Simulation summary

SrPt3Al2 [P6/mmm, No. 191] was studied in mBEEF, where its density of states within about 0.2 eV of the Fermi level equals 0.274 states/eV per atom. Within r2SCAN, YVO4 (yttrium orthovanadate) [P4/nbm, No. 125] (remark: without LO-TO splitting) is found to have a top optical phonon of 818 cm⁻¹. When YVO4 (I41/amd) is measured, the highest zone-centre phonon is 891.1 cm⁻¹ (Raman). AlScIn2N4 [Cmmm, No. 65] was studied in PET-OMat-S (machine-learned potential), where its volume equals 11.6 Å³ per atom. Ni5Ag3 [Cmmm, No. 65] was studied in r2SCAN, where its net moment equals 0.37 μB per atom.